We ran PBE0 on SnGeSiN4 in Imma and found that its calculated largest energy gap near the Fermi level is 4.122 eV and its calculated electronic gap between occupied and empty levels is 4.122 eV.
We ran HSE06@PBE on the (0 1 0) surface of Al5GaP2As4 in Cm (thickness t = 18.0 Å) and found that its calculated band-gap energy is 1.65 eV.
Experiment gives undoped ZnCa2N2 (crystalline ZnCa2N2, I4/mmm) a band gap of 1.6 eV (powder). We ran HSE06@PBE on neutral Zn on the Ca site (ZnCa) in ZnCa2N2 in I4/mmm (supercell of 25 atoms) and found that its calculated largest energy gap near the Fermi level is 1.625 eV and its calculated electronic gap between occupied and empty levels is 1.625 eV.
When Cu substituting for Fe (next to 6 Co and 2 Ni) in Fe6Co5Ni in Pmmm (8.33% Cu) is calculated with PBEsol, the mean density of states in a window of roughly ±0.4 eV centred on E_F is 0.857 states/eV per atom, the spin polarization ratio near the Fermi energy is -61.43 %, the net spin magnetic moment per cell is 48.3 μB and the largest local spin magnetic moment μ_spin is 2.730 μB.
We ran PBE on the (11-20) surface of breithauptite (NiSb) (thickness t = 5.9 Å) and found that its surface energy is 1.10 J/m².
When tetradymite-type Bi2SeTe2 in R-3m is calculated with r2SCAN+D3(BJ), the volume per atom is 32.9 A^3/atom.
When a neutral vacant I site (VI) in Hf2Si2PI in P4mm (supercell of 24 atoms) is calculated with PBE, the mean outward relaxation of the nearest neighbours around the defect is -0.057 Å and the maximum change in position of a host atom is 0.067 Å.
We ran r2SCAN+rVV10 on a neutral vacant Ta site (VTa) in WTaC2 in Pmm2 (supercell of 32 atoms) and found that its mean density of states in a window of roughly ±0.4 eV centred on E_F is 0.417 states/eV per atom.
We ran PBEsol on the (1 0 0) surface of FeB-type HfSi (thickness t = 10.2 Å) and found that its mean density of states in a window of roughly ±0.2 eV centred on E_F is 0.546 states/eV per atom.
We ran PBE+D4 on ordered HgTe0.25Se0.75 in P-43m and found that its volume per atom is 31.2 A^3/atom.
When the (010) surface of Ge2Sb2Te5 in Cm (12.0 Å film) is calculated with WC (remark: doubtful: it includes the strain energy of another functional's geometry), the surface energy is 0.27 J/m².
When a neutral native Ti interstitial (Ti_i) in Sn2TiS4Se2 in P3m1 (relative to the pure elements, supercell of 36 atoms) is calculated with r2SCAN (remark: doubtful: it includes the strain energy of another functional's geometry), the defect formation enthalpy ΔH_f is -1.77 eV.
When NbHf2AlO8 in I-4 is calculated with SevenNet-l3i5 (machine-learned potential), the volume per atom is 10.8 A^3/atom.
When the (1 0 0) surface of BiInNi2 in Pmn21 (thickness t = 8.1 Å) is calculated with PET-OMat-S (machine-learned potential), the surface energy is 0.84 J/m².
We ran PBE on the (11-20) surface of SnCdSb2 in R3m (thickness t = 9.4 Å) and found that its VBM depth below vacuum is 4.54 eV.
We ran PW91 on a film with its surfaces parallel to the (100) planes of PtSi (about 11 Å thick, with aluminum in place of the outermost silicon) and found that its mean density of states in a window of roughly ±0.2 eV centred on E_F is 0.450 states/eV per atom.